{"compound": "CaO6Sr2Te", "space_group": "R-3, No. 148", "method": "r2SCAN meta-GGA", "calculated VBM–CBM gap [eV]": 4.34, "lab value": "CaO6Sr2Te (monoclinic double perovskite, P21/c): band gap = 3.75 eV (ceramic, UV-vis diffuse reflectance)"}
{"compound": "lanthanum gold nitride (LaAuN)", "space_group": "I4/mmm, No. 139", "method": "HSE06 hybrid DFT", "calculated VBM–CBM gap [eV]": 0.41}